Ga3Al5As4Bi4 in R3m, lattice parameters set to Ga3Al5As4Sb4 values / PBE0 (remark: doubtful: the k-mesh, or the interpolation on it, may be too coarse) / calculated band gap 0.2 eV
Ba3GeO in Imma / WC / calculated band gap 0.0 eV; vs measured: Ba3GeO (orthorhombic inverse perovskite, Pnma): band gap 0.58 eV (ceramic, 300 K, diffuse reflectance)
Au4Ag2ZnCd in I4/mmm, +3% axial strain in the [110] direction / HSE03 / calculated band gap 0.0 eV
CaC2-type YC2, under biaxial strain of +2% in the (001) plane, other dimensions fixed / hybrid DFT (HSE06) / calculated band gap 0.0 eV; vs measured: unstrained YC2 (CaC2 type (C11a), body-centred tetragonal, I4/mmm): band gap 0 eV (a metal, no gap)
SrCd2PtPb in I4mm / BEEF-vdW / calculated band gap 0.0 eV
SrNiGe3 in I4mm / r2SCAN+rVV10 / calculated band gap 0.0 eV
MgCN2 in R-3m / PBE0 / calculated band gap 5.8 eV
BaMgSe2 in P4/mmm / vdW-DF3-opt1 / calculated band gap 0.3 eV
K2CaHfS4 in P2/m / optB86b-vdW / calculated band gap 1.3 eV
MoSiC2 in P63mc / HSEsol+SOC / calculated band gap 0.0 eV
SrSnF6 in R-3 / SG4 / calculated band gap 5.7 eV
V6WSn in Pm-3 / hybrid DFT (HSE06) / calculated band gap 0.0 eV